First-principles data

epsilon-iron monosilicide (space group P2₁3), substitutional iridium impurity at the silicon site (Ir_Si), x_Ir = 25% / r2SCAN meta-GGA / unit cell dimension a: 4.596 Å / average bond length at the dopant site (13 nearest neighbors): 2.634 Å / atomic volume change ΔΩ/Ω0: 13.55 %
orthorhombic perovskite GaO₃Y, substitutional sulfur impurity at the oxygen site (S_O) (4-fold site), sublattice concentration 1/24 / HSE06 hybrid DFT / unit cell dimension a: 5.522 Å / b: 7.733 Å / c lattice constant: 5.303 Å / average bond length at the dopant site (4 nearest neighbors): 2.405 Å / atomic volume change ΔΩ/Ω0: 3.482 %
Ag₂V₃ (space group I4/mmm) / r2SCAN meta-GGA / unit cell dimension a: 3.022 Å / c lattice constant: 16.31 Å
2H-tungsten ditelluride, substitutional tin impurity at the tungsten site (Sn_W), sublattice concentration 1/8 / r2SCAN+rVV10 / unit cell dimension a: 3.533 Å / c lattice constant: 14.71 Å / average bond length at the dopant site (6 nearest neighbors): 2.987 Å / atomic volume change ΔΩ/Ω0: 4.902 %
indium phosphate (InPO₄) (space group I4₁/amd), substitutional germanium impurity at the indium site (Ge_In), sublattice concentration 1/6 / r2SCAN meta-GGA / unit cell dimension a: 6.719 Å / c lattice constant: 5.879 Å / average bond length at the dopant site (8 nearest neighbors): 2.280 Å / atomic volume change ΔΩ/Ω0: 0.494 %
Al₄AsNP₂ (space group Pmm2) / r2SCAN meta-GGA / unit cell dimension a: 3.725 Å / b: 3.728 Å / c lattice constant: 10.29 Å / ρ_calc: 3.008 g/cc / mean nearest-neighbour distance: 2.230 Å / mean As–neighbor distance (4 nearest neighbors): 2.391 Å
CaCu₆Pd₆ (space group C2/m) / r2SCAN meta-GGA / unit cell dimension a: 10.06 Å / b: 8.580 Å / c lattice constant: 4.918 Å
strontium stannate (SrSnO₃) (space group Imma), substitutional silver impurity at the tin site (Ag_Sn), x_Ag = 25% / r2SCAN meta-GGA / unit cell dimension a: 5.712 Å / b: 8.030 Å / c lattice constant: 5.791 Å / average bond length at the dopant site (6 nearest neighbors): 2.083 Å / atomic volume change ΔΩ/Ω0: 0.134 %
Cu2GeS3 (space group Cmc21), Sn substituting for Ge, 1 in 6 / r2SCAN meta-GGA / unit cell dimension a: 11.15 Å / b: 6.464 Å / c lattice constant: 6.184 Å / average bond length at the dopant site (4 nearest neighbors): 2.432 Å / atomic volume change ΔΩ/Ω0: 1.537 %
Br₂INa (space group P6₃/mmc) / r2SCAN meta-GGA / unit cell dimension a: 4.561 Å / c lattice constant: 16.60 Å
AlAsGa₃N₃ (space group Pm), substitutional indium impurity at the gallium site (In_Ga) (site 4 of 6), sublattice concentration 1/12 / r2SCAN meta-GGA / unit cell dimension a: 8.103 Å / b: 3.359 Å / c lattice constant: 8.082 Å / average bond length at the dopant site (4 nearest neighbors): 2.231 Å / atomic volume change ΔΩ/Ω0: 1.726 %
1T-titanium disulfide (space group P3̄m1), substitutional fluorine impurity at the sulfur site (F_S), sublattice concentration 1/18 / r2SCAN+rVV10 / unit cell dimension a: 3.384 Å / c lattice constant: 5.777 Å / average bond length at the dopant site (3 nearest neighbors): 2.196 Å / atomic volume change ΔΩ/Ω0: -0.915 %
Ge₄Ir₃Zr (space group Pm) / r2SCAN meta-GGA / unit cell dimension a: 5.707 Å / b: 3.816 Å / c lattice constant: 6.173 Å / ρ_calc: 11.84 g/cc / mean nearest-neighbour distance: 2.507 Å / mean Zr–neighbor distance (10 nearest neighbors): 2.830 Å
Nb4Ru (space group C2/m) / r2SCAN meta-GGA / unit cell dimension a: 7.948 Å / b: 4.589 Å / c lattice constant: 5.351 Å / ρ_calc: 9.254 g/cc / mean nearest-neighbour distance: 2.761 Å / mean Nb–neighbor distance (8 nearest neighbors): 2.810 Å
LaNO₂Sc₂ (space group P3̄m1) / r2SCAN meta-GGA / unit cell dimension a: 3.238 Å / c lattice constant: 8.526 Å / ρ_calc: 5.895 g/cc / mean nearest-neighbour distance: 2.274 Å / min. internuclear distance: 2.187 Å
AuCaGa₆ (space group P4/mmm), substitutional cadmium impurity at the gold site (Cd_Au), sublattice concentration 1/4 / r2SCAN meta-GGA / unit cell dimension a: 4.480 Å / c lattice constant: 7.913 Å / average bond length at the dopant site (8 nearest neighbors): 2.718 Å / atomic volume change ΔΩ/Ω0: 1.908 %
S₂Se₄Zr₃ (space group P3m1), substitutional phosphorus impurity at the sulfur site (P_S) (site 2 of 2), x_P = 12.5% / r2SCAN+D3(BJ) / unit cell dimension a: 3.750 Å / c lattice constant: 18.01 Å / average bond length at the dopant site (3 nearest neighbors): 2.563 Å / atomic volume change ΔΩ/Ω0: -0.879 %
La10Sn4O3 (space group I4/mmm) / r2SCAN meta-GGA / unit cell dimension a: 5.010 Å / c lattice constant: 37.22 Å
ordered AgIn₀.₅Al₀.₅Te₂ (space group I4̄), substitutional lead impurity at the indium site (Pb_In), sublattice concentration 1/5 / r2SCAN meta-GGA / unit cell dimension a: 6.455 Å / c lattice constant: 12.57 Å / average bond length at the dopant site (4 nearest neighbors): 3.011 Å / atomic volume change ΔΩ/Ω0: 1.104 %
ordered CdS₀.₂Se₀.₄Te₀.₄ (space group Cm), substitutional phosphorus impurity at the selenium site (P_Se) (site 1 of 2), sublattice concentration 1/6 / r2SCAN meta-GGA / unit cell dimension a: 14.67 Å / b: 4.360 Å / c lattice constant: 10.85 Å / average bond length at the dopant site (4 nearest neighbors): 2.497 Å / atomic volume change ΔΩ/Ω0: -0.924 %
Pt₆TiV (space group P4/mmm), substitutional nickel impurity at the platinum site (Ni_Pt) (next to 8 Pt and 4 V), sublattice concentration 1/24 / r2SCAN meta-GGA (remark: doubtful) / unit cell dimension a: 3.904 Å / c lattice constant: 7.784 Å / average bond length at the dopant site (12 nearest neighbors): 2.726 Å / atomic volume change ΔΩ/Ω0: -0.872 %
ordered Sn₀.₀₆₂₅Ge₀.₁₂₅Si₀.₈₁₂₅ (space group P4̄2m), substitutional phosphorus impurity at the germanium site (P_Ge) (site 1 of 2), sublattice concentration 1/4 / r2SCAN meta-GGA / unit cell dimension a: 5.530 Å / c lattice constant: 10.98 Å / average bond length at the dopant site (4 nearest neighbors): 2.340 Å / atomic volume change ΔΩ/Ω0: -1.172 %
Al₃CrLa₂ (space group P6₃/mmc), substitutional molybdenum impurity at the chromium site (Mo_Cr), sublattice concentration 1/6 / r2SCAN meta-GGA / unit cell dimension a: 5.814 Å / c lattice constant: 9.203 Å / average bond length at the dopant site (6 nearest neighbors): 2.801 Å / atomic volume change ΔΩ/Ω0: -0.356 %
AgNiTi (space group I4mm), substitutional gold impurity at the nickel site (Au_Ni), sublattice concentration 1/9 / r2SCAN meta-GGA / unit cell dimension a: 3.202 Å / c lattice constant: 8.643 Å / average bond length at the dopant site (9 nearest neighbors): 2.734 Å / atomic volume change ΔΩ/Ω0: 2.007 %
strontium orthostannate (Sr₂SnO₄) (space group Cmce), substitutional bismuth impurity at the tin site (Bi_Sn), sublattice concentration 1/4 / r2SCAN meta-GGA / unit cell dimension a: 5.807 Å / b: 12.60 Å / c lattice constant: 5.907 Å / average bond length at the dopant site (6 nearest neighbors): 2.196 Å / atomic volume change ΔΩ/Ω0: 3.822 %
Ti5Mo2C7 (space group R-3m), Si substituting for C (site 4 of 4), 14.3% Si / r2SCAN meta-GGA / unit cell dimension a: 3.068 Å / c lattice constant: 56.79 Å / average bond length at the dopant site (6 nearest neighbors): 2.709 Å / atomic volume change ΔΩ/Ω0: 8.273 %
W3SnS4Se4 (space group Pm) / r2SCAN+D3(BJ) / unit cell dimension a: 5.969 Å / b: 3.303 Å / c lattice constant: 12.61 Å
Ga₂NTi₆ (space group P4/mmm) / r2SCAN meta-GGA / unit cell dimension a: 4.077 Å / c lattice constant: 8.003 Å
ST12 germanium, substitutional tellurium dopant (Te_Ge) (site 2 of 2), x_Te = 2.08% / r2SCAN meta-GGA / unit cell dimension a: 5.978 Å / c lattice constant: 7.165 Å / average bond length at the dopant site (4 nearest neighbors): 2.871 Å / atomic volume change ΔΩ/Ω0: 1.927 %
TiAl3-type InPd₃ (space group I4/mmm) / DFT (PBEsol) / unit cell dimension a: 4.085 Å / c lattice constant: 7.500 Å [measured: a = 4.1, c = 7.476 Å]
pyrite-type magnesium peroxide, substitutional cobalt impurity at the magnesium site (Co_Mg), sublattice concentration 1/16 / HSE06 hybrid DFT / unit cell dimension a: 4.834 Å / average bond length at the dopant site (6 nearest neighbors): 2.085 Å / atomic volume change ΔΩ/Ω0: 0.056 %
Co₈Nb₂TaW (space group P3m1) / r2SCAN meta-GGA / unit cell dimension a: 4.695 Å / c lattice constant: 7.673 Å